First-principles data

Within HSE06 hybrid DFT, a (001) thin film of Ta2W3 (film thickness ~8 Å, {100}-oriented with respect to the parent cubic axes, Mo in place of the outermost W) is found to have a calculated band gap of 0.00 eV.
Within HSE06 hybrid DFT, LiBaBiI6 (P312) is found to have a calculated band gap of 3.39 eV.
A (100) thin film of AuPdSb2Sn6 (~12 Å thick, indexed on the ordered crystal's axes) was studied in DFT-LDA, where its calculated band gap equals 0.00 eV.
Within HSE06 hybrid DFT, the CaSc4Zn5 (110) surface (P4/mmm, No. 123) (thickness t = 4.7 Å) is found to have a calculated band gap of 0.00 eV.
Within HSE06 hybrid DFT, gallium(II) oxide (Imm2, No. 44) is found to have a calculated band gap of 2.83 eV.
The (110) surface of Ti3InAl2 (P4/mmm) (4.0 Å film) was studied in HSE06 hybrid DFT, where its calculated band gap equals 0.00 eV.
Within HSE06 hybrid DFT, Ag12In3Au (Fmm2) is found to have a calculated band gap of 0.00 eV.
the ordered Cd0.25Zn0.75O (100) surface (I-42m, No. 121) (thickness t = 11.7 Å) was studied in DFT (PBEsol), where its calculated band gap equals 0.34 eV. As measured, Cd0.25Zn0.75O (alloy, P63mc) has a band gap of 2.46 eV (film, near-band-edge luminescence).
LuFe4Ge2 (P42/mnm) was studied in HSE12, where its calculated band gap equals 0.00 eV.
Within HSE03, the C2TiV2 (11-20) surface (R-3m, No. 166) (thickness t = 5.9 Å) is found to have a calculated band gap of 0.00 eV.
Within HSE06 hybrid DFT, a (11-20) thin film of Au2Ga2SnSr (roughly 9 Å in thickness, outermost Au sites occupied by Ag) is found to have a calculated band gap of 0.00 eV.
the InN3Sc2 (100) surface (P4/nmm, No. 129) (thickness t = 8.0 Å) was studied in HSE06 hybrid DFT, where its calculated band gap equals 0.39 eV.
Within HSE06 hybrid DFT, the AsO5Ta (100) surface (P4/n, No. 85) (thickness t = 6.6 Å) is found to have a calculated band gap of 4.39 eV.
Within HSE06 hybrid DFT, the (11-20) surface of Ba2IrNiZn6 (R-3m) (9.9 Å film) is found to have a calculated band gap of 0.00 eV.
Within HISS, Pt7Sn3 (C2/m, No. 12) is found to have a calculated band gap of 0.00 eV.
Within DFT (PBEsol), the (110) surface of Hf3SiC (Cmcm) (13.0 Å film) is found to have a calculated band gap of 0.00 eV.
FeH6MgRb2 (P-3m1, No. 164) was studied in HSE12s, where its calculated band gap equals 4.41 eV.
the Mo4Zr (100) surface (I4/m, No. 87) (thickness t = 14.3 Å) was studied in HSEsol, where its calculated band gap equals 0.00 eV.
A freestanding sheet of PtSe8SnTi2 (C2/m, No. 12) (layer count 1) was studied in HSE06+D3, where its calculated band gap equals 0.64 eV.
the LaP2Rh2 (100) surface (I4/mmm, No. 139) (thickness t = 8.3 Å) was studied in r2SCAN meta-GGA, where its calculated band gap equals 0.00 eV.
Within TPSS, the pyrite-type GeN2 (110) surface (Pa-3, No. 205) (thickness t = 6.6 Å) is found to have a calculated band gap of 0.00 eV.
The (10-10) surface of BaCaF2 (R-3m) (7.5 Å film) was studied in r2SCAN meta-GGA, where its calculated band gap equals 0.00 eV.
the vanadium(II) sulfide (11-20) surface (P-6m2, No. 187) (thickness t = 10.9 Å) was studied in r2SCAN meta-GGA (remark: doubtful), where its calculated band gap equals 0.00 eV.
A freestanding sheet of Ca2CdI6 (C2/m, No. 12) (layer count 1) was studied in HSE06+D3, where its calculated band gap equals 3.87 eV.
Within r2SCAN+SOC, the GaIn2N5Sc2 (100) surface (C2/m, No. 12) (thickness t = 18.4 Å) is found to have a calculated band gap of 0.00 eV.
GeSY (I4/mmm, No. 139) was studied in HISS, where its calculated band gap equals 0.00 eV.
Within HSEsol, Au12InSi (R-3, No. 148) is found to have a calculated band gap of 0.00 eV.
BaPbRu2O6 (P3m1) was studied in SG4, where its calculated band gap equals 0.00 eV.
Within evGW@r2SCAN, Pb3SnTe2Se2 (C2/m) is found to have a calculated band gap of 0.44 eV.
D019 Fe3Ga was studied in HSE06 hybrid DFT, where its calculated band gap equals 0.00 eV.
HfIn6Ti5 (Immm, No. 71) was studied in HSE12, where its calculated band gap equals 0.00 eV.
Within GW (G0W0 from r2SCAN), ordered InSe0.625S0.375 (Cm, No. 8) is found to have a calculated band gap of 1.54 eV.